First-principles data

We ran HSE06@PBE on Ba3CdSn4O12 (space group Pmm2, No. 25) (cell parameters taken from Ba3SrSn4O12) and found that its calculated bandgap energy is 2.37 eV.
When a sheet of SnBi2Te4 is calculated with HSE06@PBE, the calculated bandgap energy is 0.98 eV.
When Ba3Ti2SnO9 (space group Cmmm) (at 10 GPa) is calculated with PBE, the calculated bandgap energy is 2.42 eV.
Experiment gives NbNO (P21/c) a band gap of 2.1 eV (film). When NbNO (space group I41md, No. 109) is calculated with GW (G0W0@PBE), the calculated bandgap energy is 1.78 eV.
We ran HSE06@PBE on NaLiTa2Se6 (space group R3, No. 146) and found that its calculated bandgap energy is 1.40 eV.
When LuTaO4 (space group P-4m2, No. 115) is calculated with GW (G0W0@PBE) (remark: doubtful), the calculated bandgap energy is 2.51 eV.
We ran r²SCAN+D3(BJ) on AlAsO4 (space group I-4, No. 82) (cell parameters taken from AlPO4) and found that its calculated bandgap energy is 5.22 eV.
When TiSiC2 (space group R3m) (-1.6% uniaxial strain along [0001]) is calculated with HSE06+D3(BJ), the calculated bandgap energy is 2.11 eV.
When ScGa3O6 (space group P-3m1, No. 164) (cell parameters taken from ScIn3O6) is calculated with HSEsol, the calculated bandgap energy is 2.25 eV.
In the lab, unstrained SnSb (phase not stated) shows a band gap of 0 eV (a metal, no gap). We ran PBEsol on SnSb (space group Pmna) (-3% biaxial strain in the (001) plane, other dimensions held) and found that its calculated bandgap energy is 0.00 eV.
We ran GW (G0W0@PBE) on HfSnS4 (space group P3m1, No. 156) and found that its calculated bandgap energy is 2.21 eV.
When RbCuScN2 (space group P-4m2) (+2% uniaxial strain along [100]) is calculated with PBE, the calculated bandgap energy is 0.00 eV.
When NaAsF4 (space group Cmmm, No. 65) is calculated with PBEsol, the calculated bandgap energy is 2.32 eV.
Experiment gives unstrained SnO2 (rutile, P42/mnm) a band gap of 3.7 eV. When rutile SnO2 (space group P42/mnm, No. 136) (+3% isotropic strain within the (001) plane) is calculated with HSE06@PBE, the calculated bandgap energy is 2.69 eV.
We ran GFN1-xTB (tight binding) on Nb2Mo2Se5S (space group Pm, No. 6) (+0.8% isotropic strain within the (001) plane) and found that its calculated bandgap energy is 0.00 eV.
When Ge2SbS2I3 (space group Cmcm, No. 63) (external pressure of 2 GPa) is calculated with HSE06@PBE, the calculated bandgap energy is 1.32 eV.
As measured, ScLaO3 (Pnma) has a band gap of 6.0 eV (onset of optical conductivity). When ScLaO3 (space group R3c, No. 161) is calculated with HSE06, the calculated bandgap energy is 6.00 eV.
When RuNiAl2 (space group P4/mmm, No. 123) (+0.8% isotropic strain within the (001) plane) is calculated with PBE, the calculated bandgap energy is 0.00 eV.
We ran LDA on SnSi4Ge5 (space group Cm, No. 8) (+3% strain applied along the [001] axis) and found that its calculated bandgap energy is 0.21 eV.
In experiments on Si0.5Ge0.5 (alloy, amorphous), the optical gap is 1.45 eV (film, hydrogenated a-Si,Ge:H, about 50 at.% Ge, glow discharge, Tauc plot). When SiGe (space group P-3m1, No. 164) is calculated with MS2, the calculated bandgap energy is 0.64 eV.
When Ru8SiGe3 (space group P-6m2) is calculated with PBE, the calculated bandgap energy is 0.00 eV.
When GaBP2 (space group I212121, No. 24) is calculated with PBE, the calculated bandgap energy is 0.91 eV.
When LaSb2AlO6 (space group R3, No. 146) (external pressure of 7.5 GPa) is calculated with PBEsol, the calculated bandgap energy is 2.48 eV.
When MgGa2GeN4 (space group I-4, No. 82) ((001)-plane biaxial strain: +1.5%, cell clamped out of plane) is calculated with HSE06@PBE, the calculated bandgap energy is 3.02 eV.